Al₃AgTi₄ (Pmmm) was studied in PET-OMAD-S (machine-learned potential), where its lowest optical phonon frequency at Γ (imaginary shown as negative) equals 109.0 1/cm.

L12 Ir₃Nb (+3% uniaxial deformation along [110]) was studied in LDA, where its cell volume per atom equals 15 A^3/atom. When unstrained Ir3Nb (Pm-3m) is measured, the volume is 14.75 Å³/atom (diffraction).